First-principles data

Compound, Space group, Case, Functional, Remark, Result, observed
potassium orthovanadate (K3VO4), Imm2, -, PET-OMat-S (machine-learned potential), -, average volume per atom 21 Å³/atom, K3VO4 (I-42m): volume = 17.82 Å³/atom (diffraction)
SnGe3Te8, P-4, -, DFT-PBEsol, doubtful, unit cell dimension a 5.950 Å, -
Ba2MgCd3Ge4, C222, "(001) biaxial strain, ε = -1%", DFT-r2SCAN, -, unit cell dimension a 6.571 Å; b-axis lattice constant 11.19 Å; lattice parameter c 6.700 Å; density ρ 6.247 g/cm3; ⟨dNN⟩ 2.837 Å; shortest Mg–X distance (X in the first shell) 2.754 Å, -
Ca2Zr3O8, C2/m, -, DFT-r2SCAN, -, electron effective mass m* 1.10 m₀, -
BaMgAg2Si, I-4m2, using the BaMgAg2Al cell parameters, DFT-HSE06, -, average DOS within approximately ±0.2 eV of the Fermi level 0.369 states/eV per atom, -
NiAs-type barium oxide, P63/mmc, "(10-10) biaxial strain, ε = +2%", DFT-HSE06, -, computed electronic band gap 3.8 eV, unstrained BaO (Fm-3m): band gap = 4.2 eV (single crystal)
beta′-TiCu4, -, -, DFT-r2SCAN, -, average DOS within approximately ±0.2 eV of the Fermi level 0.483 states/eV per atom, -
SrCa2LaRh, P4/mmm, -, vdW-DF, -, average DOS within approximately ±0.2 eV of the Fermi level 0.761 states/eV per atom, -
CoC2N2S2, C2/m, -, MVS, -, maximum spin magnetic moment on a single atom 2.598 Bohr magnetons, "ordered moment = 3.018 μB (for Co, 1.5 K, powder neutron diffraction)"
silica (SiO2), C2, +1.5% [100] uniaxial strain, DFT-PBEsol, without LO-TO splitting, ω_max(Γ) 1168 cm^-1, "unstrained SiO2 (rutile (stishovite), P42/mnm): highest zone-centre phonon = 967 cm⁻¹ (Raman scattering)"
gamma′-TaCo3, -, "(111) biaxial strain, ε = +1.6%", DFT-r2SCAN, -, computed electronic band gap 0.0 eV, -
WCu4, I4/m, -, DFT-PBEsol, without LO-TO splitting, ω_max(Γ) 250 cm^-1, -
Ti6Co4CuAg, I4/mmm, -, DFT (LDA), -, average DOS within approximately ±0.4 eV of the Fermi level 1.366 states/eV per atom; maximum spin magnetic moment on a single atom 0.000 Bohr magnetons, -
delafossite LaCuO2, R-3m, -, PBEsol+U, -, minimum optical phonon frequency ω_min at the Γ point (imaginary modes negative) 115.8 cm^-1, -
MoSbF6, R-3, -, DFT-r2SCAN, doubtful: two programs disagree under PBEsol, average volume per atom 16 Å³/atom, -
K2NaIBr2, Immm, -, DFT-PBEsol, -, computed electronic band gap 3.6 eV, -